Simulation summary

Within r2SCAN, Pd2LiSb in Fm-3m, no. 225 is found to have a B0 of 113 GPa.
SnSi3C4 in P-43m (+1% biaxial strain in the (111) plane) was studied in PBEsol, where its electron effective mass m* equals 0.59 m0.
Within MACE-MPA-0 (machine-learned potential), CaSi in P63/mmc is found to have an energy difference ΔE with respect to the Cmcm phase of 514.5 meV/atom.
Within r2SCAN, C1b PtMnSb is found to have a total magnetic moment per atom of 1.38 μ_B/atom. In experiments on it, the saturation moment per atom is 1.38 μB (C1b).
Within r2SCAN, a 2D slab of Sn2ZrHfSe8 is found to have a conduction band minimum below the vacuum level of 5.25 eV.
R8 Si (under biaxial strain of +2% in the (0001) plane) was studied in PET-MAD-S 1.6 (machine-learned potential), where its V/N equals 18.7 Å³/atom. In experiments on unstrained Si (Fd-3m), the volume is 20.02 Å³/atom (diffraction).
Within PBEsol, Al2CS in R3m, no. 160 is found to have a formation energy from the elements of -0.45 eV/atom.
MnBaSb2 in I4/mmm, no. 139 (under biaxial strain of +1% in the (001) plane) was studied in PBE+U, where its total magnetic moment per atom equals 0.00 μ_B/atom.
Within PBEsol, a sheet of FeSe (+3% biaxial strain in its plane) (remark: doubtful) is found to have an electronic density of states near the Fermi level (within about 0.2 eV) of 0.622 states/eV per atom.
ordered Ge0.5Si0.5O2 in Cmmm, no. 65 (under biaxial strain of +1.5% in the (001) plane) was studied in PBEsol, where its V/N equals 8.8 Å³/atom.
Within PBE, VSrKO4 in Pnma, no. 62 ((100) biaxial strain, ε∥ = +3%, ε⊥ = 0) (remark: doubtful) is found to have a directional harmonic mean hole mass ⟨1/mh*⟩⁻¹ of 2.863 m0.
TiZrBa2O6 in P4/mmm, no. 123 (2 GPa) was studied in rev-vdW-DF2, where its calculated smallest direct gap equals 2.015 eV.
A 2D slab of WTeSe was studied in MACE-MPA-0 (machine-learned potential) (remark: without LO-TO splitting), where its highest phonon wavenumber at q = 0 (without LO–TO splitting) equals 262 cm⁻¹.
InScO3 in R32, no. 155 (under biaxial strain of -4.5% in the (0001) plane) was studied in PBEsol, where its E(ε) − E(0) equals 53.26 meV/atom and its average in-plane stress (σxx + σyy)/2 (tensile > 0) equals -15.62 GPa.
In3Au in I4/mmm, no. 139 was studied in PBEsol, where its formation energy from the elements equals -0.02 eV/atom.
Within PET-MAD-S 1.6+D3(BJ) (machine-learned potential), Zr3BaO6 in R32, no. 155 (5 GPa) is found to have a V/N of 13.2 Å³/atom.